NbRh4Al (F-43m) by r²SCAN -> volume 15.2 Å³ per atom
CaCu₂SiSe₃Te (Ama2, orthorhombic) by GGA-PBEsol -> volume 23.6 Å³ per atom
Hf₄Ni₄BiSb₃ (Fmm2, orthorhombic) by r²SCAN+D3(BJ) -> volume 20.8 Å³ per atom
ZnMoF₆ (P4/mmm, tetragonal), P4/mmm configuration, 33% heteroatomic pairs by PET-OMat-S (machine-learned potential) -> volume 17.1 Å³ per atom
Cs₂CaZn₂S₄ (C2/m, monoclinic), -1% strain applied along the [010] axis by r²SCAN+D3(BJ)-ATM -> volume 26.1 Å³ per atom
KAg3CdC6N6 (P312) by MS1 -> volume 20.9 Å³ per atom
ZrIr2SiGe (I4mm), -1.5% uniaxial strain along [001] by r²SCAN -> volume 16.0 Å³ per atom
BaV₃O₈ (P2₁/m, monoclinic) by SevenNet-0 (machine-learned potential) -> volume 14.3 Å³ per atom
AgBC₄N₄ (P-43m, cubic), under an applied pressure of 6 GPa by PET-OMat-S (machine-learned potential) -> volume 17.2 Å³ per atom
In (I4/mmm, tetragonal) by optPBE-vdW -> volume 28.3 Å³ per atom; vs measured: volume = 25.49 Å³/atom (diffraction)
Co₂AlSi₂ (P-3m1, trigonal) by DFT-LDA -> volume 11.8 Å³ per atom
HfNiGa (P-62m, hexagonal), (0001) biaxial strain, ε = +1.5% by GGA-PBEsol -> volume 15.3 Å³ per atom
Cu₂HgZrS₂Te₂ (C2, monoclinic), -1.5% strain applied along the [001] axis by HSE -> volume 25.7 Å³ per atom
Zr₃PtS₂Se₆ (P2/m, monoclinic) by r²SCAN+D3(BJ) -> volume 23.8 Å³ per atom
Y₂Cu₂Al (Cmmm, orthorhombic) by GGA-PBEsol -> volume 19.7 Å³ per atom
YPt₃Ge (P4mm, tetragonal) by HSE12s -> volume 18.5 Å³ per atom
D019 WCo3 (P63/mmc) by HISS (remark: doubtful: the run may have ended in a false, metastable or unconverged electronic or spin state) -> volume 13.2 Å³ per atom; vs measured: volume = 11.69 Å³/atom (diffraction)
CoPd4Zn (P4/mmm), at 3 GPa by r²SCAN (remark: doubtful: the cell isn't fully relaxed) -> volume 13.8 Å³ per atom
Mo₃W₃Sn₂ (R-3, rhombohedral) by GGA-PBEsol -> volume 16.4 Å³ per atom
UAl2 (Fd-3m), +1.6% uniaxial strain along [001] by GGA-PBEsol -> volume 18.6 Å³ per atom
B₇NP₆ (I-4m2, tetragonal) by GGA-PBEsol -> volume 10.7 Å³ per atom
SnSSe (P6₃mc, hexagonal) by rev-vdW-DF2 -> volume 24.8 Å³ per atom
CsCl-type YAs by GGA-PBEsol -> volume 22.0 Å³ per atom; vs measured: YAs (Fm-3m): volume = 24.21 Å³/atom (diffraction)
MnCoGe (I4mm) by GGA-PBEsol -> volume 11.6 Å³ per atom
Ta₄IrCd₃ (Pmmm, orthorhombic) by HSE -> volume 17.8 Å³ per atom
VAg (P2₁/m, monoclinic) by MACE-MPA-0 (machine-learned potential) (remark: doubtful) -> volume 15.7 Å³ per atom
Ir₂NbGe₂ (I4/mmm, tetragonal) by PET-OMat-S (machine-learned potential) -> volume 16.6 Å³ per atom
Pt5Zn3 (Pbam) by r²SCAN+SOC -> volume 14.5 Å³ per atom
CaSnS₂ (P4/nmm, tetragonal), initial structure: P21/m by rMS-RPBEl -> volume 24.8 Å³ per atom
CdHgZn2S4 (I-42m), -2% uniaxial strain along [001] by GGA-PBEsol -> volume 21.9 Å³ per atom
SrAu₄Sb₂ (R-3m, rhombohedral) by r²SCAN -> volume 23.7 Å³ per atom
Pb₂SnTiO₆ (P4mm, tetragonal) by SevenNet-l3i5 (machine-learned potential) -> volume 13.8 Å³ per atom